Simulation summary

Q: What does r2SCAN shifted to the HSE06 gap give for NaMg2V3O10 in P-1?
A: The refractive index n for 589 nm light polarised at 35° to the c axis is 1.94, the principal refractive index at 589 nm (25° from a) is 2.03 and the n (λ = 589 nm, E at 23° to b) is 2.07.

Q: What does r²SCAN give for Nb5V2Mo4 in C2/m?
A: The volume is 16.2 Å^3/atom.

Task: estimate the r²SCAN result for V2Co2Ni5 in P-1.
Answer: magnetization M 0.00 μ_B/atom

Task: estimate the r2SCAN+U shifted to the HSE06 gap result for K3Mn2Cl2F5 in I4/mmm.
Answer: n_∞ 1.55, high-frequency dielectric constant 2.40, refractive index at a wavelength of 589 nm 1.56, optical birefringence (λ → ∞) 0.028, birefringence value (Δn) at λ = 589 nm 0.030 and Abbe number V_d 61

Q: What does r²SCAN give for BaCdO2 in Pnma?
A: The volume is 16.9 Å^3/atom.
When it is measured, the volume is 16.86 Å³/atom (diffraction).

Q: What does r2SCAN+rVV10 shifted to the HSE06 gap give for Bi2RhS4Cl in C2/m?
A: The RI at 589 nm (close to the ab-plane normal) is 3.47, the principal refractive index at 589 nm (3° from a) is 4.14 and the b-axis refractive index at 589 nm is 5.14.

Task: estimate the r2SCAN+rVV10 result for iridium-193 Mössbauer spectra of SnIrS3 in P2_1/m.
Answer: iridium isomer shift referenced to metallic iridium -0.68 mm/s

Task: estimate the r2SCAN shifted to the HSE06 gap result for SrAg2SiF8 in P2/m.
Answer: refractive index n for 589 nm light polarised at 24° to the c axis 1.51, principal refractive index at 589 nm (29° from a) 1.53 and b-axis refractive index at 589 nm 1.53

Q: What does r²SCAN give for Cu5Zn in Cmmm?
A: The formation energy per atom is -0.05 eV atom⁻¹.

Q: What does r²SCAN give for TiMnSn in P6_3/mmc?
A: The orbital-resolved DOS at E_F for Ti 3d (eV⁻¹ per Ti atom) is 0.88, the orbital-resolved DOS at E_F for Mn 3d (eV⁻¹ per Mn atom) is 0.50, the orbital-resolved DOS at E_F for Sn 5s (eV⁻¹ per Sn atom) is 0.023 and the orbital-resolved DOS at E_F for Sn 5p (eV⁻¹ per Sn atom) is 0.23.

Task: estimate the r2SCAN+rVV10 result for C5H5CuN3O6 in C2/c.
Answer: NN O–H separation 0.98 Å, NN C–H separation 1.08 Å, NN C–O separation 1.23 Å, NN O–N separation 1.23 Å, NN C–N separation 1.33 Å and NN Cu–O separation 1.97 Å

Task: estimate the r2SCAN+rVV10 result for KPdPS4 in I4/mcm.
Answer: hole eff. mass (ab plane) 3.3 m₀ and effective hole mass along the crystallographic c axis 1.2 m₀

Q: What does r²SCAN give for Nd3Si2O8Cl in C2/c?
A: The zz component of the Si electric-field-gradient tensor in its principal axis system is -1.64 ×10²¹ V/m², the asymmetry parameter η of the Si EFG tensor is 0.41, the zz component of the Cl electric-field-gradient tensor in its principal axis system is -3.77 ×10²¹ V/m², the asymmetry parameter η of the Cl EFG tensor is 0.28, the magnitude of e²qQ/h at the Cl site is 7.45 MHz and the highest nuclear quadrupole resonance frequency of chlorine is 3.78 MHz.

Task: estimate the r²SCAN result for NiPd2Pt2 in R-3m.
Answer: plasma energy 6.58 eV, rms band velocity at the Fermi level 5.40 ×10⁵ m/s, λ × ρ_0 7.30 ×10⁻¹⁶ Ω m², smallest intraband plasma frequency 4.03 eV, highest plasma frequency ω_p in any direction 7.53 eV and ρλ along the most favorable axis 5.55 ×10⁻¹⁶ Ω m²

Q: What does r2SCAN+U give for ZrV2F8 in C2/m?
A: The compression modulus is 68 GPa.

Q: What does r²SCAN give for VCrC in P2_12_12?
A: The formation energy per atom is -0.28 eV atom⁻¹.

Q: What does HSE06 give for ordered LaSe1.75S0.25 in P1?
A: The calculated smallest valence-to-conduction band separation at the same k-point is 1.29 eV and the bandgap calculated with spin–orbit coupling (SOC) is 0.54 eV.

Q: What does r2SCAN shifted to the HSE06 gap give for ZnGa2SiAs4 in I-42m?
A: The n_∞ is 3.23, the high-frequency dielectric constant is 10.4, the refractive index at a wavelength of 589 nm is 3.75, the optical birefringence (λ → ∞) is 0.014, the birefringence value (Δn) at λ = 589 nm is 0.051 and the photon energy at which the direct absorption coefficient reaches 1 μm⁻¹ is 1.78 eV.

Task: estimate the r²SCAN result for Mg5InAl in P4/mmm.
Answer: hyperbolic window width 0.00 eV and average interband ε₂ between 800 and 2500 nm 49

Task: estimate the r2SCAN+rVV10 shifted to the HSE06 gap result for CsAgHfS3 in P21/m.
Answer: n_∞ 2.42, high-frequency dielectric constant 5.86, refractive index at a wavelength of 589 nm 2.61, optical birefringence (λ → ∞) 0.197, birefringence value (Δn) at λ = 589 nm 0.292 and photon energy at which the direct absorption coefficient reaches 1 μm⁻¹ 2.52 eV

Q: What does r2SCAN+rVV10 give for K4CeY3Se8 in R-3m?
A: The volume is 29.2 Å^3/atom.

Q: What does r2SCAN+rVV10 give for C2H12N2O16S3U2 in P1?
A: The U 5f orbital occupancy per atom is 2.6, the occupied U 5f band center relative to the valence band maximum is -1.67 eV, the C 2p orbital occupancy per atom is 3.2, the occupied C 2p band center relative to the valence band maximum is -3.75 eV, the S 3p orbital occupancy per atom is 1.2 and the occupied S 3p band center relative to the valence band maximum is -6.06 eV.

Task: estimate the r²SCAN result for HfBi in Cmcm.
Answer: formation energy per atom -0.25 eV atom⁻¹

Task: estimate the HSE06 result for tetragonal nickel rhodite.
Answer: magnitude of the largest Ni magnetic moment within atomic spheres 1.66 μ_B